Calculated properties

L12 Fe3Ga in Pm-3m, +1% uniaxial strain along [110]; HSE06; magnetic moment 1.99 μB/atom
GaPu in I4/mmm, +1.5% [110] uniaxial strain; LDA (remark: doubtful: it relaxed to a cell whose proportions differ from the given one's by over 8%); magnetic moment 2.51 μB/atom
Ni<sub>2</sub>Lu Laves phase, using the PuNi<sub>2</sub> cell parameters; optPBE-vdW; magnetic moment 0.00 μB/atom
NiPtCo<sub>4</sub> in P-6m2; r2SCAN+SOC; magnetic moment 1.40 μB/atom
Ni<sub>8</sub>IrCoNb<sub>2</sub> in P-4m2; OFR2; magnetic moment 0.29 μB/atom
Gd3SnO in Pm-3m; LDA; magnetic moment 4.18 μB/atom
SRO (SrRuO<sub>3</sub>) in I4/mcm, external pressure of 1.5 GPa; r²SCAN; magnetic moment 0.40 μB/atom [observed: SrRuO3 (orthorhombic distorted perovskite (GdFeO3 type), Pnma) at ambient pressure: saturation moment per atom 0.28 μB (high-field magnetization)]
C<sub>8</sub>H<sub>32</sub>B<sub>6</sub>CrO<sub>2</sub> in P2<sub>1</sub>/c, external pressure of 3 GPa; DD-PBE0 (remark: not the ground state; doubtful: the run may have ended in a false, metastable or unconverged electronic or spin state); magnetic moment 0.04 μB/atom
NiPd<sub>2</sub>Fe<sub>3</sub> in Imma, ε<sub>biax</sub> = +0.8% in the (001) plane; PBEsol; magnetic moment 1.62 μB/atom
PuKCO<sub>5</sub> in P6<sub>3</sub>/mmc; HISS; magnetic moment 0.38 μB/atom
Al<sub>6</sub>Co<sub>5</sub>Ag in Cmmm; r²SCAN; magnetic moment 0.26 μB/atom
MnCuNaSe<sub>2</sub> in Cm, ε<sub>biax</sub> = -0.8% in the (001) plane; HSE06; magnetic moment 0.00 μB/atom
HMnOCl in Cmc2<sub>1</sub>; PBEsol; magnetic moment 0.00 μB/atom
In<sub>5</sub>Cu<sub>3</sub>Co<sub>2</sub> in P3m1, external pressure of 12 GPa; r²SCAN; magnetic moment 0.24 μB/atom
AlCu<sub>6</sub>Ti<sub>5</sub> in Immm; r²SCAN; magnetic moment 0.38 μB/atom
Ba6Re2N6O in R-3, +0.8% biaxial strain in the (0001) plane; PBEsol (remark: doubtful); magnetic moment 0.06 μB/atom
Ga<sub>2</sub>Co<sub>2</sub>Se<sub>5</sub> in P-3m1, external pressure of 3 GPa; HSE06; magnetic moment 0.22 μB/atom
Zn<sub>5</sub>Ti<sub>3</sub> in Pmmm; AM05; magnetic moment 0.00 μB/atom
NiSrO<sub>2</sub> in P4/mmm; v2-sregTM; magnetic moment 0.14 μB/atom
RhNi5Cu4 in P4/mmm; SOGGA; magnetic moment 0.14 μB/atom
PtCo<sub>8</sub> in I4/mmm; HSE06 (remark: doubtful: the cells may differ in a second way, such as a distortion that only some of them made, so their differences needn't come from the stated change); magnetic moment 1.83 μB/atom
Mn<sub>5</sub>Au<sub>6</sub> in Immm, external pressure of 16 GPa; PBEsol; magnetic moment 0.36 μB/atom
ZrV<sub>4</sub>S<sub>10</sub> in P-3m1, ε<sub>biax</sub> = -2% in the (0001) plane; r2SCAN+rVV10; magnetic moment 0.26 μB/atom
MnNF in Pmn21, at 2 GPa; PBEsol+U; magnetic moment 0.00 μB/atom
ZrCr<sub>4</sub>Se<sub>8</sub> in P-3m1; PBEsol; magnetic moment 0.83 μB/atom
Ga<sub>3</sub>Pu in Pm-3m; PBEsol; magnetic moment 0.00 μB/atom
MnMgGe in I4mm; PBEsol; magnetic moment 0.31 μB/atom
Ga<sub>2</sub>ZnCo<sub>9</sub> in P4/mmm; GAM; magnetic moment 1.17 μB/atom
CoGaGe in P4/nmm, +2.4% biaxial strain in the (001) plane, other dimensions held; LDA (remark: doubtful: the smearing may have much effect on the result); magnetic moment 0.09 μB/atom
Eu<sub>2</sub>SiN<sub>2</sub>O<sub>2</sub> in P-3m1, using the Eu<sub>2</sub>CN<sub>2</sub>O<sub>2</sub> cell parameters; PBEsol; magnetic moment 1.71 μB/atom
CoNi in Pm-3m; PBEsol+SOC; magnetic moment 1.13 μB/atom [observed: CoNi (alloy, Fm-3m): saturation moment per atom 1.235 μB (magnetic induction)]
In<sub>2</sub>Co in Fm-3m, using the PdIn<sub>2</sub> cell parameters; LDA; magnetic moment 0.00 μB/atom